| Crystal | Space group | System | experiment | Theory | Remark | Result |
|---|---|---|---|---|---|---|
| ordered W0.5Mo0.5O3 | Pmm2 | - | - | r2SCAN meta-GGA | doubtful | hole mass (harmonic mean over directions) 1.633 m_e |
| In4Sb2STe8 | C2/m | - | - | r²SCAN+rVV10 | - | energy of formation -0.3 eV per atom |
| PdO2 | P4_2/mnm | external pressure of 4 GPa | - | PW91 | - | volume 11 Å³ per atom |
| Sr2ZrTiO6 | I4/m | biaxial ε∥ = -0.75%, (100) plane | - | DFT (PBEsol) | - | volume 13 Å³ per atom |
| Co3TeO6 | R-3 | - | Co3TeO6 (R3): ordered moment 2.87 μB (for Co, 1.5 K, neutron powder diffraction) | DFT (PBEsol) | - | largest spin moment on one atom 2.545 μB |
| Ti4V3MoN4 | Pmm2 | +3% biaxial strain in the (010) plane, other dimensions held | - | DFT (PBEsol) | - | density of states within about 0.4 eV of the Fermi level 0.748 states/eV per atom; energy relative to the unstrained cell 31.85 meV/atom; mean in-plane stress, positive in tension 13.58 GPa |
| ordered ZnSe0.5Te0.5 | P-4m2 | -1% axial strain in the [110] direction | - | PET-MAD-S 1.6+D3(BJ) (machine-learned potential) | - | energy relative to the unstrained cell 0.419 meV/atom; uniaxial stress, positive in tension -0.494 GPa |
| Pt | Fm-3m | - | shear modulus 61.2 GPa (fcc), Young's modulus 173 GPa (293 K, 99.9% Pt), C11 347 GPa (cubic, single crystal, 298 K), C12 251 GPa (fcc) | TPSS | - | density of states within about 0.2 eV of the Fermi level 1.810 states/eV per atom; mean Fermi velocity 4.232 10⁵ m/s; shear modulus (Hill average) 59.88 GPa; Young's modulus (Hill average) 167.4 GPa; elastic constant C11 332.2 GPa; elastic constant C12 242.4 GPa |
| HfZrSe4 | C2/m | - | - | vdW-DF-cx | - | lowest optical phonon at the zone centre (negative if imaginary) 57.89 cm⁻¹ |
| RuPt2 | Immm | - | - | DFT (PBE) | - | density of states within about 0.2 eV of the Fermi level 1.605 states/eV per atom; mean Fermi velocity 3.357 10⁵ m/s |
| ordered Cs0.5Rb0.5I | P-3m1 | - | - | DFT (PBE) | - | static permittivity 6 |
| TiCuAl4 | Cmme | - | - | DFT (PBE) | - | density of states within about 0.4 eV of the Fermi level 0.592 states/eV per atom |